Simulation summary

HISS gives a neutral Ge-site vacancy in Yb4Os7Ge6 in Im-3m, No. 229 (34-atom host supercell) a density of states within about 0.4 eV of the Fermi energy of 0.551 states/eV per atom.
LDA gives ZrV2Ga4 in I4/mmm, No. 139 a density of states within about 0.2 eV of the Fermi energy of 0.368 states/eV per atom.
PBEsol predicts that neutral antisite Cd on the Hg sublattice in MgCd2HgSe4 in Pmm2, No. 25 (32 atoms per supercell, pure elements as reference) has a formation enthalpy of -0.75 eV.
HSE06 gives the (110) surface of Mn2As in F-43m (3.9 Å film) a density of states within about 0.2 eV of the Fermi energy of 0.285 states/eV per atom, a spin polarization P close to the Fermi level of -44.57 % and a largest atomic spin magnetic moment of 4.042 μ_B.
rVV10 gives a two-dimensional crystal of Ga4TeSeS2 in Pm, No. 6 (1L) (remark: doubtful) a CBM depth below vacuum of 4.17 eV.
HSE06 gives Y2Ir3Ga(10-10) in P6_3/mmc, No. 194 (14.2 Å thick) a computed bandgap of 0.00 eV.
vdW-DF-cx predicts that rock-salt InAs in Fm-3m has a ΔHf of -0.09 eV/atom. As measured, InAs (F-43m) has a formation enthalpy of -58.6 kJ/mol (298 K).
vdW-DF predicts that CZTSe in Fmm2, No. 42 has a computed bandgap of 0.00 eV. Measurements on Cu2ZnSnSe4 (I-4) find a band gap of 1.0 eV.
r2SCAN+D3(BJ)-ATM+SOC gives Pt4In(001) in Imma, No. 74 (13.9 Å thick) a computed bandgap of 0.00 eV.
PBEsol predicts that As at the Al position (12-fold site) in ε-Fe5Al8 (1 out of 16) has a density of states within about 0.4 eV of the Fermi energy of 0.620 states/eV per atom, a spin polarization P close to the Fermi level of -45.40 %, a M_tot per cell of 14.61 μ_B and a largest atomic spin magnetic moment of 1.858 μ_B.
PET-OMat-S (machine-learned potential) predicts that Ag at the Ir position in Y2IrPd3Ga4 in P-4m2, No. 115 (1 out of 4) has a substitution energy E_sub of 0.96 eV.
r2SCAN predicts that TaRh4Al5(110) in P4/mmm, No. 123 (8.3 Å thick) has a ⟨dNN⟩ of 2.537 Å, a geometric slab thickness excluding atomic radii of 6.478 Å and a minimum distance between any two atoms of 2.474 Å.
AM05 gives K2CdSbH(010) in P2_1/m, No. 11 (9.6 Å thick) an ionization potential (IP) of 2.96 eV.
LDA gives a neutral In-site vacancy (site 3 of 5) in In5Al3Sb8 in Pm, No. 6 (32 atoms per supercell, pure elements as reference) (remark: doubtful: it includes the strain energy of another functional's geometry) a formation enthalpy of 2.55 eV.
r2SCAN predicts that Ta4V2MnCo5 in Amm2, No. 38 has a magnetization M of 0.41 μ_B/atom.
r2SCAN+rVV10 predicts that Ag substituting for Ir in La2Ir2Ni in C2/m (1 in 12) (remark: doubtful: it includes the strain energy of another functional's geometry) has a substitution energy E_sub of 1.16 eV.
r2SCAN gives the (010) surface of Sr5CaO6 in C2/m (10.8 Å film) a CBM depth below vacuum of 0.93 eV.
r2SCAN+D3(BJ) predicts that neutral H in an interstitial position in SrIn6Ga2 in P4/mmm, No. 123 (36-atom host supercell) has a density of states within about 0.4 eV of the Fermi energy of 0.397 states/eV per atom.
HISS gives Pb2As3O6Br in P2_1/m, No. 11 a computed maximum gap around the Fermi energy of 4.886 eV and a computed occupied-unoccupied gap of 4.886 eV.
PBEsol gives Co2AuCuSn4 in P-3m1, No. 164 an average volume per atom of 18.1 Å³/atom.
PET-OMAD-S (machine-learned potential) predicts that Mg2PtPd3(010) in Cmmm, No. 65 (6.1 Å thick) has an E_surf of 1.36 J m-2.
SevenNet-l3i5 (machine-learned potential) gives InGa2BAs4(11-20) in R3m, No. 160 (7.8 Å thick) an E_surf of 0.22 J m-2.
PET-OMat-S (machine-learned potential) predicts that TaMo4Se10 in P1, No. 1 (remark: doubtful: it includes the strain energy of another functional's geometry) has a ΔHf of -0.70 eV/atom.
r2SCAN+rVV10 predicts that HfTiC2 in R3m, No. 160 (remark: doubtful: it includes the strain energy of another functional's geometry) has a ΔHf of -1.06 eV/atom.
SevenNet-l3i5 (machine-learned potential) gives a neutral Ge vacancy (next to 4 Si) in Sn3Ge2Si3 in P3m1 (32-atom cell, from the pure elements) (remark: doubtful: the cell's symmetry or starting geometry may have kept it from a lower structure) a formation enthalpy of 1.32 eV.
PBEsol+D3 gives Sb at the Te position (next to 3 Cd and 1 Mg) in MgCd3S3Te in Cm, No. 8 (1 out of 4) (remark: doubtful: it includes the strain energy of another functional's geometry) a substitution energy E_sub of 1.47 eV.
MACE-MPA-0 (machine-learned potential) gives a neutral Nb vacancy in NbOCl2Br in C2 (30-atom cell, from the pure elements) (remark: doubtful: it includes the strain energy of another functional's geometry) a formation enthalpy of 9.47 eV.
MACE-MPA-0 (machine-learned potential) gives Sc at the Hf position in Hf2Ni3Cu4 in C2/m, No. 12 (1 out of 8) a substitution energy E_sub of -0.04 eV.
r2SCAN predicts that CaZn2GaAl(100) in I-4m2, No. 119 (8.1 Å thick) has a ⟨dNN⟩ of 2.642 Å, a geometric slab thickness excluding atomic radii of 6.470 Å and a minimum distance between any two atoms of 2.434 Å.
BLYP predicts that AgSnBi in I4mm, No. 107 (remark: doubtful: it includes the strain energy of another functional's geometry) has a ΔHf of 0.24 eV/atom.
r2SCAN gives V2MoPd in P4/nmm, No. 129 a cell length a of 3.059 Å, a c-axis lattice parameter of 12.19 Å, a ρ of 8.858 g/cm^3, a ⟨dNN⟩ of 2.608 Å and an average bond length from V to its 14 closest atoms of 2.812 Å.
rMS-RPBEl predicts that a thin (001)-oriented layer of Pt6Ni2Al (thickness ≈ 8 Å, indices referred to the ordered cell, Rh substituted for the outermost Pt) has a WF of 4.51 eV.